First-principles data

DFT-r2SCAN run on AgLiKAs (R3m) finished: energy of formation = -0.48 eV/atom
rev-vdW-DF2 run on SbS (P3̄m1) finished: energy of formation = -0.28 eV/atom
DFT-PBEsol run on Sr2CuPAs (Cmc21) finished: energy of formation = -0.82 eV/atom
DFT-PBEsol run on SnIn₂C (P6₃/mmc) finished: energy of formation = 0.62 eV/atom
DFT-r2SCAN run on MnVCaP₂ (I4̄m2) (remark: doubtful) finished: energy of formation = -0.95 eV/atom
DFT-HSE06 run on CoSi₂ (cobalt disilicide) (C2/m) (remark: doubtful: it includes the strain energy of another functional's geometry) finished: energy of formation = -0.18 eV/atom; vs experiment: CoSi2 (Fm-3m): formation enthalpy = -98.7 kJ/mol (powder, 298 K, Knudsen effusion mass spectrometry)
DFT-r2SCAN run on K3CrO4 (I-42m) finished: energy of formation = -1.96 eV/atom
PET-OMAD-S (machine-learned potential) run on TiGe2 (I4/mmm) finished: energy of formation = -0.37 eV/atom
SevenNet-0 (machine-learned potential) run on Ga₄As₃Bi (P4̄3m) finished: energy of formation = -0.22 eV/atom
DFT-r2SCAN run on Pb₂SnCd₃As₃Sb₃ (Cm) finished: energy of formation = -0.06 eV/atom
LAK run on Zn₂Rh₄HfCd (P4/mmm) (remark: doubtful: it includes the strain energy of another functional's geometry) finished: energy of formation = -0.58 eV/atom
PET-MAD-S 1.6 (machine-learned potential) run on VHf₂C₂N (Imm2) finished: energy of formation = -1.18 eV/atom
BEEF-vdW run on Ta₂MnSe₄ (C2/m) (remark: doubtful: it includes the strain energy of another functional's geometry) finished: energy of formation = -0.63 eV/atom
SG4 run on La₄AsTe₇ (P4̄m2) finished: energy of formation = -1.39 eV/atom
MS-PBEl run on Pd3Pt3Al8 (P2/m) (remark: doubtful: it includes the strain energy of another functional's geometry) finished: energy of formation = -0.78 eV/atom
DFT-HSE06 run on Al₄CuNi (P3m1) (remark: doubtful: it includes the strain energy of another functional's geometry) finished: energy of formation = -0.20 eV/atom